Simulation summary

According to HSE06, FeSiY [P4/nmm] has a near-Fermi-level density of states (DOS, window half-width ≈ 0.4 eV) of 0.497 states/eV per atom.
At the optB86b-vdW level, Pt substituting for Co (14-fold site) in Co5Al6 [C2/m] (1 in 15) (remark: doubtful: it includes the strain energy of another functional's geometry) shows an energy of substitution of -0.6 eV.
According to r2SCAN+D3(BJ), a neutral vacant sulfur site in BeS4Zn3 [P-43m] (32-atom cell) has a calculated largest eigenvalue gap in the neighborhood of the Fermi level of 3.180 eV and a calculated highest occupied to lowest unoccupied eigenvalue gap of 3.180 eV.
At the SOGGA level, cobalt at the ruthenium position in Ni3RuTi4 [P4/mmm] (1 in 4) (remark: doubtful: it includes the strain energy of another functional's geometry) shows an energy of substitution of 0.5 eV.
According to HSE06, a neutral vacant rhodium site in H6LiRb2Rh [P-3m1] (60-atom cell) has a calculated largest eigenvalue gap in the neighborhood of the Fermi level of 2.064 eV, a calculated highest occupied to lowest unoccupied eigenvalue gap of 0.000 eV, a M_tot per cell of 3 μ_B and a max. atomic spin moment m_s of 0.191 μ_B.
At the r2SCAN level, La2Pd2AlGa3Ge2 [C2] shows a volume per atom of 20 Å³/atom.
According to PBEsol, Ge4Hf3NbPt4 [Pm] has a volume per atom of 16 Å³/atom.
At the HSE06 level, a neutral vacant manganese site (4-fold site) in FeMn2S4 [Cm] (28-atom cell, from the pure elements) (remark: doubtful: it includes the strain energy of another functional's geometry) shows an E_f of 1.1 eV.
At the WC level, a (11-20) slab of HgInPSe [R3m] (6.3 Å film) shows an E_vac − E_VBM of 5.3 eV.
According to r2SCAN, IOPu [P4/nmm] has a volume per atom of 26 Å³/atom. In experiments on it, the volume is 24.97 Å³/atom (diffraction).
According to MS0, a sheet of ClIPb [P3m1] (3 layers) (remark: doubtful) has an electron affinity χ of 3.7 eV.
At the r2SCAN+rVV10 level, copper at the ruthenium position in AsGeRu2Sr [I4mm] (1 in 10) shows an energy of substitution of 0.6 eV.
At the HSE06 level, a neutral vacant oxygen site (site 1 of 4) in KO4S [P-1] (24-atom cell) shows a calculated largest eigenvalue gap in the neighborhood of the Fermi level of 5.887 eV and a calculated highest occupied to lowest unoccupied eigenvalue gap of 5.887 eV.
At the LDA level, a (100) slab of Cl5Cs2NbSe [I4mm] (10.9 Å film) shows a calculated band gap of 1.6 eV.
According to PBEsol, phosphorus at the oxygen position in Ba2InO6Ru [Fm-3m] (1 in 18) (remark: not the ground state) has an energy of substitution of 5.4 eV.
According to r2SCAN, a (001) slab of MnScSi [P4/nmm] (13.3 Å film) has a near-Fermi-level density of states (DOS, window half-width ≈ 0.2 eV) of 0.363 states/eV per atom, a spin polarization around the Fermi energy of -31.21 % and a max. atomic spin moment m_s of 2.298 μ_B.